Computed values

Ga$_2$AlAs$_3$ (space group Imm2) | DFT-PBE | V/N: 23.8 Å^3/atom
titanium dioxide (space group Fd$\bar{3}$m) | MACE-MPA-0 (machine-learned potential) | V/N: 24.9 Å^3/atom [lab value: TiO2 (P42/mnm): volume = 10.41 Å³/atom (diffraction)]
Ni2Ge (space group P63/mmc), at 5 GPa | DFT-PBEsol | V/N: 11.1 Å^3/atom
zinc-blende CdS (space group F-43m), +1.5% uniaxial strain along [111] | PET-OMat-S (machine-learned potential) | V/N: 26.3 Å^3/atom [lab value: unstrained CdS (F-43m): volume = 24.81 Å³/atom (diffraction)]
YScN$_2$ (space group P4/mmm), +1% strain applied along the [110] axis | DFT-PBEsol | V/N: 12.9 Å^3/atom
Pb$_3$HgSe$_4$ (space group R3m) | DFT-PBEsol | V/N: 35.2 Å^3/atom
BeCd$_3$O$_4$ (space group P3m1) | SevenNet-l3i5 (machine-learned potential) | V/N: 14.6 Å^3/atom
quartz-type aluminum arsenate | MACE-MPA-0+D3(BJ) (machine-learned potential) | V/N: 13.9 Å^3/atom [lab value: volume = 13.66 Å³/atom (diffraction)]
Mn$_2$FeO$_3$ (space group P2/m), biaxial ε$_∥$ = -1.5%, (001) plane | MACE-MPA-0 (machine-learned potential) | V/N: 11.3 Å^3/atom
CsKGe$_2$Br$_6$ (space group Pm), -3% strain applied along the [100] axis | DFT-r2SCAN | V/N: 36.2 Å^3/atom
NbSeTe (space group P$\bar{6}$m2), P$\bar{6}$m2 ordering, 30% unlike pairs | PBE+D3(BJ) | V/N: 23.1 Å^3/atom
TiVN2 (space group Pmm2), +2% biaxial strain in the (010) plane | PET-MAD-S 1.6 (machine-learned potential) | V/N: 9.4 Å^3/atom
barium iron tin oxide (Ba2FeSnO6) (space group P4/mmm, tetragonal) | PET-OMat-S (machine-learned potential) | V/N: 14.0 Å^3/atom
TaMoN2 (space group P-3m1) | BLYP | V/N: 11.0 Å^3/atom
HfZr$_3$Si$_8$ (space group Amm2) | DFT-PBE | V/N: 16.7 Å^3/atom
Hg$_5$S$_3$SeTe (space group R3m), biaxial ε$_∥$ = -3%, (0001) plane | Stillinger-Weber (force field) | V/N: 26.3 Å^3/atom
Cr6Cu2CN (space group Fm-3m), +1.2% biaxial strain in the (111) plane | DFT-PBEsol | V/N: 10.7 Å^3/atom
indium fluoride (space group R$\bar{3}$c), external pressure of 15 GPa | AM05 | V/N: 11.8 Å^3/atom [lab value: InF3 (R-3c) at ambient pressure: volume = 15.19 Å³/atom (diffraction)]
magnesium metagermanate ilmenite | PBE+U | V/N: 10.3 Å^3/atom [lab value: volume = 9.67 Å³/atom (diffraction)]
Ga$_5$AlAs$_6$ (space group Cm) | GFN1-xTB (tight binding) | V/N: 23.7 Å^3/atom
Ta2O5 (space group Pmmn), +2.25% biaxial strain in the (001) plane | PET-MAD-S 1.6 (machine-learned potential) | V/N: 14.4 Å^3/atom [lab value: unstrained Ta2O5 (Pmmm): volume = 12.73 Å³/atom (diffraction)]
Cs$_4$HfZrI$_{12}$ (space group R$\bar{3}$m), biaxial ε$_∥$ = +1%, (10$\bar{1}$0) plane | DFT-PBEsol | V/N: 43.2 Å^3/atom
β-MgPd$_3$ | PET-MAD-S 1.6 (machine-learned potential) | V/N: 15.2 Å^3/atom
PtNiCu$_2$Al$_4$ (space group Pmmm), biaxial ε$_∥$ = +1%, (001) plane | DFT-PBEsol | V/N: 13.1 Å^3/atom